DFT results

ScTi$_{2}$Ru$_{3}$(11-20) surface (space group P-3m1, no. 164); DFT-r2SCAN; work function Φ 4.2 eV
Y$_{2}$RhIrTe$_{2}$ (space group I-42d, no. 122); DFT-HSE06; calculated E$_{g}$ 0.5 eV
Sc$_{3}$O$_{2}$S$_{2}$ (space group C2/m, no. 12); linear response in r²SCAN; EPC constant λ 0.57
(CF4)(NOF3) (space group P1); r²SCAN+rVV10; volumetric mass density 2.40 g/cc; ΔE vs. competing phases 0 meV atom⁻¹; atomisation energy per atom 3.44 eV/atom
Zn$_{3}$Mn$_{5}$O$_{8}$ (space group P1, no. 1); r²SCAN+U; maximum magnetic moment on an individual atom 4.04 Bohr magnetons; saturation magnetisation μ_0M_s 0.29 T; energy advantage of parallel spin alignment over the best alternative arrangement -92 meV per magnetic atom
NbON (space group Pbca); r²SCAN+rVV10; mean atomic volume 11 Å³/atom; vs experiment: NbON (P21/c): volume = 10.65 Å³/atom (diffraction)
TlOCN (space group Ima2, no. 46); DFT-r2SCAN; net spin moment 0.0 μ_B/atom
TiV2O6 (space group Amm2); r²SCAN+U, with HSE06's ε∞; highest zone-centre vibrational frequency including the LO shift 884 cm-1; maximum principal refractive index n$_{max}$ 2.66
molybdic anhydride (MoO$_{3}$) (space group Pmc2$_{1}$, no. 26), gap: G0W0; the Bethe-Salpeter equation (on r²SCAN's bands); BSE binding energy of the lowest singlet exciton 0.443 eV; E(first bright exciton) − E(S$_{1}$) 0.000 meV; offset above S$_{1}$ of the lowest singlet exciton that is not optically dark 0.000 meV; first bright exciton's total oscillator strength 0.11 per nm³; oscillator strength of the first bright exciton along its strongest polarization direction 0.3 per nm³
IrSiP (space group Pmn21); DFT-r2SCAN; net spin moment 0.0 μ_B/atom
AlSi3C3N (space group P3m1); PBE0; calculated minimum direct band gap 5.60 eV; volumetric mass density 3.25 g/cc; ΔE vs. competing phases 27 meV atom⁻¹
MgHf$_{3}$B$_{8}$ (space group P6/mmm, no. 191); DFT-r2SCAN; formation enthalpy -0.8 eV/atom
Li2WMo3N6 (space group P-6m2); a learned potential, on a structure that the potential relaxed and DFT didn't; V$_{MLIP}$ (MLIP-relaxed geometry, not DFT-relaxed) 9.55 Å³/atom; ΔE$_{f}$ with both energy and relaxation from an ML potential instead of DFT -0.561 eV/atom; MLIP energy above competing phases (MLIP-relaxed structure, no DFT relaxation) 19 meV atom⁻¹
SbTe$_{2}$ (space group P-3m1, no. 164); r²SCAN+D4, from the Fermi surface; average plasma frequency 4.54 eV
InAlS$_{2}$ (space group I4/mcm, no. 140); r²SCAN+rVV10; mean atomic volume 22 Å³/atom
HgSn$_{2}$As$_{2}$ (space group R-3m, no. 166); r²SCAN+rVV10; volumetric mass density 7.70 g/cc; ΔE vs. competing phases 93 meV atom⁻¹; atomisation energy per atom 2.74 eV/atom; D(E$_{F}$) 0.29 per eV per atom